Computed values

rVV10 run on monoclinic germanium tetrafluoride (C2/c), +3% (010) biaxial strain (remark: doubtful) finished: hole mass (harmonic mean over directions) = 9.332 m_e
GGA-PBEsol run on tetragonal Cs₂PbCl₅Br (I4mm) finished: mean electron mass = 0.40 electron masses
r²SCAN run on AgSbS (Pnma) finished: energy of formation = -0.14 eV per atom
HSE run on orthorhombic Ga₃Al₂P₄Sb (Imm2), +3% (001) biaxial strain finished: volume = 22.7 Å³ per atom
PBEsol+DMFT run on cubic TiCrIrZn (F4̄3m), uniaxial strain ∥ [001]: -2% finished: largest lasting moment of a d shell in the paramagnet = 3.076 μB, largest instantaneous moment of a d shell = 3.384 μB
PET-OMat-S (machine-learned potential) run on tetragonal Cr₄Al (I4/m) finished: volume = 12.0 Å³ per atom
WC run on orthorhombic CuInSnSe₄ (Imma) finished: energy of formation = -0.38 eV per atom
PET-OMAD-S (machine-learned potential) run on tetragonal Pb₄MgS₅ (I4) finished: volume = 24.3 Å³ per atom
DFT-LDA run on trigonal Hf₃ZrS₅Te₃ (P3m1) finished: theoretical band gap = 0.00 eV
HSE run on Rb3ErV2O8 (P-3m1), +1.2% biaxial strain in the (11-20) plane (remark: not the ground state) finished: theoretical band gap = 4.96 eV
GGA-PBEsol run on tetragonal TiCoNi₂ (P4/mmm), +1% (001) biaxial strain finished: orbital moment of the most magnetic element = 0.029 μB, energy relative to the unstrained cell = 2.142 meV/atom, mean in-plane stress, positive in tension = 3.024 GPa
r²SCAN run on Cs2SnClBr5 (I4mm) (remark: doubtful) finished: hole mass (harmonic mean over directions) = 1.248 m_e
DD-r2SCANH run on orthorhombic La₄PtO₈ (Cmmm) finished: theoretical band gap = 3.86 eV
r²SCAN run on Na3GaI4 (I4/mmm), +3% uniaxial strain along [110] finished: energy relative to the unstrained cell = 1.770 meV/atom, uniaxial stress, positive in tension = 0.591 GPa
GGA-PBEsol run on orthorhombic LaAuO₃ (Ama2), fixed LaCuO₃ cell finished: mean distance to the nearest neighbour = 2.036 Å, mean distance from the Au site to its 4 nearest neighbours = 1.965 Å
GGA-PBEsol run on rhombohedral ScZnGaO₄ (R3m), (0001) plane strained biaxially by +2.4%, remaining dimensions unchanged finished: energy relative to the unstrained cell = 15.08 meV/atom, mean in-plane stress, positive in tension = 8.751 GPa
DFT-LDA run on trigonal PtCo₄Ni (P3m1) finished: theoretical band gap = 0.00 eV
mBJ run on tetragonal BeFeSi (I4mm) finished: hole mass (harmonic mean over directions) = 0.361 m_e
r²SCAN run on monoclinic Ba₃Hg₄Ge₂ (C2/m) finished: density of states within about 0.2 eV of the Fermi level = 0.416 states/eV per atom
PET-OMat-S (machine-learned potential) run on monoclinic Ti₄ReSe₈ (C2/m) finished: lowest optical phonon at the zone centre (negative if imaginary) = 95.62 cm⁻¹
HSE run on cubic La₆BiSe₈ (Fm3̄m) finished: density of states within about 0.4 eV of the Fermi level = 0.397 states/eV per atom
r²SCAN run on monoclinic YScC₃N₆ (Cm) finished: onset of strong absorption (10 per μm) = 3.454 eV, reflectance at 589 nm = 17.12 %, refractive index at 589 nm = 2.412, extinction coefficient at 589 nm = 0.000, refractive index at 193 nm = 1.970, extinction coefficient at 193 nm = 1.006
MEAM (force field) run on orthorhombic Mn₇Ni (Pmmm), +4.5% (001) biaxial strain finished: energy relative to the unstrained cell = 13.88 meV/atom, mean in-plane stress, positive in tension = 3.198 GPa
GGA-PBEsol run on tetragonal In₃GaAs₄ (I4/mmm), +0.8% (001) biaxial strain finished: theoretical band gap = 0.00 eV [measured: unstrained In0.75Ga0.25As (alloy, F-43m): band gap 0.57 eV (12 K, band-to-band photoluminescence peak)]
r2SCAN+rVV10 run on BaCa3Rh6Cu2 (R3m) finished: volume = 17.7 Å³ per atom
PBEsol+DMFT run on TaWTi3C5 (R3m), on the lattice of ZrWTi3C5 finished: largest lasting moment of a d shell in the paramagnet = 0.047 μB, largest instantaneous moment of a d shell = 1.503 μB, mass enhancement of the quasiparticles = 1.038
DFT-LDA run on triclinic C₁₈H₄I₄N₄S₄ (P1̄), at 2 GPa (remark: doubtful) finished: mean electron mass = 1.20 electron masses
HSE run on tetragonal ZrTiGe₂O₈ (I4̄), (001) plane strained biaxially by +2.4%, remaining dimensions unchanged (remark: doubtful) finished: mean electron mass = 9.31 electron masses
r²SCAN run on tetragonal Zr₈C₄O (P4̄m2) finished: energy of formation = -1.12 eV per atom
r²SCAN run on tetragonal Sc₄Pd₄SnPb (P4/m) finished: density of states within about 0.4 eV of the Fermi level = 0.482 states/eV per atom
DFT-LDA run on monoclinic Cs₂TiF₂Cl₄ (C2/m) finished: theoretical smallest direct gap = 1.995 eV
PBEsol+DMFT run on hexagonal MnNi₅ (P6̄2m) finished: largest lasting moment of a d shell in the paramagnet = 3.391 μB, largest instantaneous moment of a d shell = 3.585 μB